First-principles data

Compound & Space group & System & experimental value & Method & Remark & Mean atomic volume [Å³/atom] \\
\hline
cubic ZnS & - & - & volume = 20.51 Å³/atom (diffraction) & DFT-PBEsol & - & 19 \\
copper indium gallium oxide Cu$_{2}$InGaO$_{4}$ & C2/m, no. 12 & - & - & DFT-PBEsol & - & 12 \\
hexagonal CdSe & - & - & volume = 28.05 Å³/atom (diffraction) & DFT (LDA) & - & 28 \\
yttrium gallium nitride YGaN$_{2}$ & P-4m2, no. 115 & -1.5% uniaxial deformation along [001] & - & DFT-PBE & - & 15 \\
Cd2AsCl & P3m1 & +2.4% biaxial strain in the (0001) plane & - & PET-OMAD-S+D3(BJ) (machine-learned potential) & doubtful: it relaxed to a cell whose proportions differ from the given one's by over 8% & 25 \\
zinc germanide Zn$_{3}$Ge$_{2}$ & P4/mbm, no. 127 & pressurized to 4 GPa & - & DFT-PBE & - & 17 \\
rock-salt TaC & Fm-3m & - & volume = 11.04 Å³/atom (diffraction) & CHGNet 0.3.0 (machine-learned potential) & - & 11 \\
Ga$_{3}$Al$_{3}$N$_{4}$As$_{2}$ & Pmm2, no. 25 & -1% uniaxial deformation along [010] & - & DFT-r2SCAN & - & 14 \\